First-principles data

## MgZn4O5 (No. 160), nitrogen atom occupying an oxygen lattice site (site 4 of 5), 6.67% N
BEEF-vdW results
calculated maximum gap around the Fermi energy: 0.522 eV
calculated E_gap (HOMO-LUMO): 0.000 eV
experimental value: Mg0.2Zn0.8O (wurtzite, P63mc): band gap 3.58 eV (film, 300 K, UV-Vis transmittance and reflectance)

## CsScCdBr6 (P312), (11-20) surface, 3.5 Å film
HISS results
calculated minimum direct band gap: 5.148 eV